Calculations on Mg2YSi2 (#123) (-0.8% biaxial strain in the (001) plane) with PBEsol (remark: without LO-TO splitting) yield a top optical phonon of 481 cm⁻¹.
Calculations on Na2InGaS4 (#82) with PET-OMAD-S (machine-learned potential) yield a shear modulus (Hill average) of 8.78 GPa, a Young's modulus (Hill average) of 24.09 GPa, an elastic constant C11 of 64.74 GPa, an elastic constant C12 of 27.89 GPa, an elastic constant C13 of 30.81 GPa and an elastic constant C33 of 26.72 GPa.
With PBEsol+D3, we obtain for LaHCl2 (R3m) a volume of 21 Å³ per atom.
With r2SCAN+D3(BJ)-ATM, we obtain for Rb4H2O2BrCl (#6) a mean electronic relative permittivity of 2.364 and a long-wavelength refractive index (mean over directions) of 1.538.
With HSE06, we obtain for Al3PAs2 (#25) (on the lattice of Ga3PAs2) a calculated smallest direct gap of 2.037 eV.
With MACE-MPA-0 (machine-learned potential), we obtain for NaZnCdAlSe3S (P1) a volume of 26 Å³ per atom.
Calculations on GaAlB3N5 (#160) (+1.5% biaxial strain in the (0001) plane) with r2SCAN yield a strain normal to the (0001) plane of -0.387 %.
With r2SCAN, we obtain for GaAl4N2As3 (#119) a lowest optical phonon at the zone centre (negative if imaginary) of 72.34 cm⁻¹.
Calculations on LaAu2B2C (#139) with vdW-DF yield a density of states within about 0.2 eV of the Fermi level of 0.280 states/eV per atom.
With TM, we obtain for LiSrCuClF5 (P1) (remark: doubtful: it includes the strain energy of another functional's geometry) an energy of formation of -2.5 eV per atom.
Calculations on AgTaO3 (silver tantalate) (#167) with PBEsol+U yield a volume of 12 Å³ per atom. In the lab, AgTaO3 (R3c) shows a volume of 12.10 Å³/atom (diffraction).
Calculations on Cd3Al3Sb3SO2 (Cm) with HSEsol yield a calculated band gap of 0.0 eV.
Calculations on SnPbCl2I2 (#2) with rVV10 (remark: doubtful: it relaxed to a cell whose proportions differ from the given one's by over 8%) yield a volume of 36 Å³ per atom.
Calculations on Ge7STe6 (#166) with SG4 (remark: doubtful: it includes the strain energy of another functional's geometry) yield an energy of formation of -0.1 eV per atom.
Calculations on NiAgCu2 (#10) with PBEsol yield a volume of 12 Å³ per atom.
With r2SCAN, we obtain for VIr (#141) an energy of formation of -0.5 eV per atom.
Calculations on KTlAg4Nb2S8 (#6) with PBE0 yield a calculated smallest direct gap of 3.511 eV.
With PBEsol, we obtain for Ba3STe2 (#139) an energy of formation of -1.8 eV per atom.
Calculations on BaPdCuGa (#160) with PBEsol yield a resistivity at 300 K of 30 μΩ cm.
Calculations on Cs2NaIrCl6 (Fm-3m) (+1.6% uniaxial strain along [110]) with HSE06 yield a calculated band gap of 3.1 eV.
Calculations on CaBr2Cl2 (P-1) with TASK yield a calculated band gap of 3.0 eV.
Calculations on La2SH4 (#166) (on the lattice of Ac2SH4) with HSE06 yield a calculated smallest direct gap of 2.978 eV.
With r2SCAN+D3(BJ), we obtain for rock-salt MgSe (Fm-3m) (remark: without LO-TO splitting) a top optical phonon of 195 cm⁻¹.
With AM05, we obtain for V2AlC (vanadium aluminum carbide) (#166) an energy of formation of -0.5 eV per atom. In the lab, V2AlC (P63/mmc) shows a formation enthalpy of -188.3 kJ/mol (298 K, from measured equilibrium temperature).